crystal, symmetry, system, experiment, functional, volume [Å³ per atom]
MgZnSe2, Cmmm, 1 + 1 superlattice, -, r²SCAN, 25.6
Ag2PbSe3, Cmc21, -, -, GGA-PBEsol, 27.9
AlIrFeTi, No. 216, -, -, PET-OMat-S (machine-learned potential), 13.4
VDy2AsO8, No. 119, 1 + 1 superlattice, -, PBEsol+U, 13.2
BaCaZrPbO6, Cm, 1 + 1 superlattice, -, r²SCAN, 14.4
ordered AgAl0.5Ga0.5O2, No. 164, 3 + 3 superlattice, -, r2SCAN+D3(BJ), 11.4
Zn2CuPtLa, No. 129, -, -, r²SCAN, 18.8
InAlSb2, P63mc, -, -, GGA-PBEsol, 29.2
ordered Rb0.5K0.5HSO3, No. 1, 1 + 1 superlattice, -, HSE, 15.0
ordered Si0.5Ge0.5S2, No. 4, -, -, HSE06+D3, 24.8
WMoRh2, P4/mmm, -, -, PET-OMat-S (machine-learned potential), 14.9
BaMgCoGa2, P4/mmm, -, -, r²SCAN, 21.6
PtSnZr2, No. 38, 3 + 3 superlattice, -, GGA-PBEsol, 20.7
ordered Mg0.5Zn0.5O, No. 156, 1 + 1 superlattice, -, optB86b-vdW, 12.0
Hg5ZnSeSTe4, P3m1, 2 + 2 superlattice, -, SevenNet-0 (machine-learned potential), 33.0
ordered MgS0.5Te0.5, No. 122, -, -, GGA-PBEsol, 27.4
Cu2HgSbSe2S2, No. 8, 2 + 2 superlattice, -, GGA-PBEsol, 23.0
NiAgIn4, P4/nbm, 1 + 1 superlattice, -, GGA-PBEsol, 19.8
AgCuPd4La4, No. 51, 2 + 2 superlattice, -, GGA-PBEsol, 23.0
AlMgB4, No. 191, 1 + 1 superlattice, -, OFR2, 8.9
SrPbH2O2ClBr, P3m1, 1 + 1 superlattice, -, LDA, 18.0
Ni2CoFe, No. 123, -, -, PET-OMat-S (machine-learned potential), 11.0
InZr2Mg, No. 123, -, -, r²SCAN, 21.8
SnPbO2, Pmm2, 3 + 3 superlattice, -, rev-vdW-DF2, 19.2
Ta2MoHfO8, No. 10, 1 + 1 superlattice, -, r2SCAN+D3(BJ), 12.7
YCu3P2, P-3m1, -, -, GGA-PBEsol, 14.4
PdNiCo2Hf4, No. 25, 2 + 2 superlattice, -, GGA-PBEsol, 16.0
Ni2C, No. 194, -, -, GGA-PBEsol, 8.9
ZnCo2Si, No. 123, -, -, GGA-PBEsol, 10.8
Zn4S2TeSe, P2221, 2 + 2 superlattice, -, Stillinger-Weber (force field), 22.8
A15 InNb3, -, -, volume 18.64 Å³/atom (diffraction), r²SCAN, 18.7
ordered CaZn0.5Cd0.5P, No. 10, 2 + 2 superlattice, -, GGA-PBEsol, 22.1